| Crystal | Space group | Case | Method | Remark | Result | observed |
|---|---|---|---|---|---|---|
| cobalt digermanide (CoGe₂) | Cmce | - | SevenNet-0 (machine-learned potential) | - | volume 15 Å³/atom | - |
| Sc4InAlN6 | C2/m | -2% uniaxial strain along [001] | PET-OMat-S (machine-learned potential) | - | energy relative to the unstrained cell 4.967 meV/atom; uniaxial stress, positive in tension -7.118 GPa | - |
| rhombohedral Sb | R-3m | +1% biaxial strain in the (0001) plane, other dimensions held | RPBE | - | calculated band gap 0.0 eV | unstrained Sb (amorphous): band gap = 0.1 eV |
| SrFe2ZrO6 | R32 | - | PBE | - | net moment 0.0 μB/atom | - |
| ordered HgSe₀.₄Te₀.₆ | C2 | -1.5% (001) biaxial strain | LDA | - | calculated band gap 0.0 eV | - |
| thallium (Tl) | Fm3̄m | [001], [110] shear strain component = +1.5% | LDA | - | density of states within about 0.2 eV of the Fermi level 0.515 states/eV per atom; mean Fermi velocity 11.99 10⁵ m/s; energy relative to the unstrained cell 0.223 meV/atom; shear stress 0.114 GPa | - |
| CdTeMoO₆ | P4̄2₁m | -1.2% (001) biaxial strain | rev-vdW-DF2 | - | mean electron mass 1.47 m_e | - |
| α-quartz GeO2 | P3221 | -1.2% biaxial strain in the (0001) plane | PBE | - | static permittivity 6 | unstrained GeO2 (P42/mnm): static permittivity = 14.5 (single crystal, in the basal plane, infrared reflectance) |
| KCoO₂ | I4̄ | -1.5% (001) biaxial strain | PBEsol+U | - | largest spin moment on one atom 2.797 μB | - |
| FeCo₄ | I4/mmm | uniaxial [100] strain of +1% | MACE-MPA-0 (machine-learned potential) | - | volume 11 Å³/atom | - |
| ordered Si₀.₅Ge₀.₅ | P2₁/m | +1.2% (001) biaxial strain | GFN1-xTB (tight binding) | - | calculated band gap 0.3 eV | Si0.5Ge0.5 (alloy, amorphous): optical gap = 1.45 eV (film, hydrogenated a-Si,Ge:H, about 50 at.% Ge, glow discharge, Tauc plot) |
| Sc₅InN₆ | P4/mmm | - | vdW-DF-cx | without LO-TO splitting | top optical phonon 643 cm-1 | - |
| WMoCo5Ir | Amm2 | - | PBEsol | - | volume 12 Å³/atom | - |
| Sr2FeOsO6 | Fm-3m | +3% biaxial strain in the (111) plane | PBE | doubtful | net moment 0.6 μB/atom | - |
| γ-HMnO₂ | P2₁/c | - | PBEsol | - | net moment 0.0 μB/atom | - |
| MgCdZn₄O₆ | P3m1 | - | B3LYP | - | calculated band gap 2.1 eV | - |